Task: estimate the DFT-PBEsol result for monoclinic Ta$_{3}$Ti$_{2}$C$_{5}$ [C2/m, no. 12] (+1.5% uniaxial strain along [010]).
Answer: atomic volume 10.7 Å³ per atom

Task: estimate the GFN1-xTB (tight binding) result for trigonal Bi$_{2}$Se [P$\bar{3}$m1, no. 164] (remark: doubtful: it relaxed to a cell whose proportions differ from the given one's by over 8%).
Answer: atomic volume 28.5 Å³ per atom

Task: estimate the DFT-PBEsol result for Sn5Ge11 [Pmm2] (+0.75% biaxial strain in the (010) plane).
Answer: atomic volume 26.7 Å³ per atom

Task: estimate the DFT-PBE result for monoclinic WO$_{2}$ [P2$_{1}$/c, no. 14].
Answer: atomic volume 10.3 Å³ per atom
Experiment gives it a volume of 11.09 Å³/atom (diffraction).

Q: What does DFT-r2SCAN give for tetragonal Nb$_{8}$Ni$_{2}$SnSi [P422, no. 89]?
A: The atomic volume is 16.8 Å³ per atom.

Task: estimate the SevenNet-l3i5 (machine-learned potential) result for C1b MnNiSb.
Answer: atomic volume 17.1 Å³ per atom
Experiment gives it a volume of 17.16 Å³/atom (diffraction).

Q: What does rigid-ion Morse (force field) give for trigonal ordered Ge$_{0.25}$Si$_{0.75}$O$_{2}$ [P3m1, no. 156]?
A: The atomic volume is 17.9 Å³ per atom.

Q: What does DFT-PBEsol give for vacancy-ordered double perovskite Cs₂PtCl₆?
A: The atomic volume is 29.3 Å³ per atom.
As measured, Cs2PtCl6 (Fm-3m) has a volume of 29.35 Å³/atom (diffraction).